Simulation summary

As2CsOTi2 (Pmmn) | r2SCAN | ΔEf -1.42 eV atom⁻¹
Ca3Ga4O9 (Cmm2) | HSE06 | ΔEf -2.42 eV atom⁻¹
F12P4Pt (I-43m) | r2SCAN+rVV10 | magnetization M 0.00 μB per atom
Ge6Lu4Rh7 (Im-3m) | r2SCAN | mean atomic volume 16.6 Å^3/atom [measured: volume = 16.48 Å³/atom (diffraction)]
As2KSi6TaTi3 (Amm2) | r2SCAN | ΔEf -0.57 eV atom⁻¹
Au3NbTe4 (P-43m) | HSE06 | calculated bandgap 1.57 eV
Al2Pt3Sr(10-10) surface (P6/mmm) | r2SCAN | E_surf 1.51 J m-2
MgNa2Se4Sn (P4/nbm) | HSE06 | calculated smallest direct band-gap energy Eg,dir 2.00 eV
BaNi2P4(312) surface (I4/mmm), no spin | r2SCAN | E_surf 0.76 J m-2
Al2CuHO4 (P21/c) | r2SCAN+D4 | rigidity modulus 79 GPa | elastic modulus 204 GPa
CuGa3La2(10-12) surface (P-6m2) | r2SCAN | E_surf 0.97 J m-2
As2Ga2KSi4Zr8 (Cmmm) | r2SCAN | bulk modulus 89 GPa
CaMnO2 (R-3m) | r2SCAN+U | magnetization M 0.00 μB per atom
InPt3Sn5 (Imm2), hydrogen interstitial (H_i) | BEEF-vdW | total magnetic moment of the cell with one extra H atom relative to the pristine cell 0.00 μB
SrZn2N2 (P-3m1) | an optimally tuned hybrid with spin-orbit coupling | calculated bandgap 1.54 eV [measured: band gap = 1.6 eV (powder)]
L21 AlCo2V | r2SCAN | mean atomic volume 11.7 Å^3/atom
P2Si2W (P63/mmc) | r2SCAN | ρ 5.59 g/cm3 | ΔE vs. competing phases 156 meV atom⁻¹ | cohesion energy 4.97 eV atom⁻¹
BeHgSi2As4 (I-4) | r2SCAN+rVV10 | ρ 5.55 g/cm3 | ΔE vs. competing phases 55 meV atom⁻¹ | cohesion energy 3.45 eV atom⁻¹
LaGa6 (C2/m), (021) surface | r2SCAN | vacuum work function 4.04 eV
Hf3InPbB2N (R3m) | r2SCAN | average surface energy γ_avg of the Wulff particle 0.70 J m-2 | Wulff area fraction of the main facet family 70 % | flatness of the Wulff construction 4.27 | elongation of the equilibrium crystal habit 1 | sphericity (Wulff construction) 0.65 | energy of formation for a particle 5 nanometres in size -0.751 eV atom⁻¹
Ba2CaMoO6 (Fm-3m), (111) surface | r2SCAN | E_surf 1.14 J m-2
GdNbO4 (C2/c) | HSE06 | calculated bandgap 5.25 eV [measured: band gap = 4.93 eV (monoclinic fergusonite, powder, UV-vis diffuse reflectance)]
O4TiZr (C2/c) | r2SCAN+U | magnetization M 0.00 μB per atom
NaSi2As3 (P42/nmc) | r2SCAN | mean atomic volume 24.4 Å^3/atom